Ga3 In1 S1 Se3 (space group P3m1, #156)
functional: GW (G0W0 from PBE)
calculated lowest direct bandgap: 1.510 eV

Hf1 O6 Pb1 Sr1 Ti1 (space group Pmm2, #25), uniaxial [100] strain of -3.6%, laterally clamped
functional: B3LYP
calculated lowest direct bandgap: 4.713 eV

Al3 O6 Y1 (space group C2/m, #12)
functional: revPBE
calculated lowest direct bandgap: 4.540 eV

Ag5PS4Cl2 (space group Amm2), +3% uniaxial strain along [001]
functional: HSE06@PBE
calculated lowest direct bandgap: 2.878 eV

WMo3Se2Te6 (space group Imm2), +1.5% shear strain between [001] and [100]
functional: PBE0
remark: doubtful: the k-points may have missed a band edge, or a crossing of bands
calculated lowest direct bandgap: 1.699 eV

quartz-type AlAsO<sub>4</sub>, at the lattice parameters of AlPO<sub>4</sub>
functional: HSE06@PBE
calculated lowest direct bandgap: 6.136 eV

Cd1 S1 (space group Cmcm, #63)
functional: vdW-DF2
remark: doubtful: the gap is so narrow that the bands may be crossed or inverted
calculated lowest direct bandgap: 0.809 eV
measured: Cd1 S1 (P63mc): band gap = 2.42 eV

GaAs (space group R-3m), on the lattice of GaP
functional: r²SCAN
calculated lowest direct bandgap: 1.320 eV
measured: unstrained GaAs (zincblende, F-43m): band gap = 1.4 eV

O6 Pb2 Ti1 Zr1 (space group R3m, #160)
functional: GW (G0W0 from PBE)
calculated lowest direct bandgap: 3.939 eV

Ge1 Se1 Sn1 Te1 (space group P4mm, #99)
functional: PBE0
remark: doubtful: the step to a band edge, which was taken from another method's bands, may not hold here
calculated lowest direct bandgap: 0.913 eV

ZnCdC2O6 (space group R-3)
functional: mBJ
calculated lowest direct bandgap: 6.411 eV

C2 Nb1 Sb1, two-dimensional crystal, at the lattice parameters of SbVC<sub>2</sub>
functional: rev-vdW-DF2
calculated lowest direct bandgap: 1.494 eV

Ag2 As1 Ba2 P1 (space group P-6m2, #187)
functional: optB88-vdW
remark: doubtful: the gap is so narrow that the bands may be crossed or inverted
calculated lowest direct bandgap: 0.220 eV

CaTiO3 (space group R-3)
functional: PBEsol
calculated lowest direct bandgap: 3.691 eV
measured: CaTiO3 (orthorhombic perovskite, Pnma): smallest direct gap = 3.5 eV (Gamma-Gamma, approximate)

I1 Li3 S1 (space group R3, #146)
functional: HSE06@PBE
calculated lowest direct bandgap: 4.492 eV

O8 Si3 Zr1 (space group P3, #143), uniaxial [0001] strain of +0.8%
functional: PBE
calculated lowest direct bandgap: 5.018 eV

ordered InTe<sub>0.5</sub>Se<sub>0.5</sub> (space group R3m, #160)
functional: B3LYP
calculated lowest direct bandgap: 0.889 eV

H1 Li1 O1 (space group R3m, #160), uniaxial [0001] strain of -4.5%
functional: GW (G0W0 from PBE)
calculated lowest direct bandgap: 7.793 eV

Ge2 Hf1 O8 Zr1 (space group C2/m, #12), at the lattice parameters of HfZrTi<sub>2</sub>O<sub>8</sub>
functional: HSEsol
calculated lowest direct bandgap: 2.771 eV

Mg1 N2 Sn1 (space group P3m1, #156), at the lattice parameters of MgGeN<sub>2</sub>
functional: HSE06
calculated lowest direct bandgap: 1.530 eV
measured: unstrained Mg1 N2 Sn1 (alloy, Fm-3m): band gap = 2.3 eV

ordered Ga<sub>0.75</sub>Al<sub>0.25</sub>Sb (space group Cm, #8)
functional: GW (G0W0 from PBE)
calculated lowest direct bandgap: 0.884 eV

F1 H1 K2 (space group P4/mmm, #123), (110) biaxial strain, ε = +1%
functional: HSE06
calculated lowest direct bandgap: 5.243 eV

matlockite (PbFCl) (space group P4/nmm)
functional: GW (G0W0 from PBE)
calculated lowest direct bandgap: 4.776 eV
measured: optical gap = 4.59 eV (single crystal, transmission edge)

Na3 O3 Sb1 (space group I-43m, #217), under 3 GPa
functional: PBE+D3(BJ)
calculated lowest direct bandgap: 3.111 eV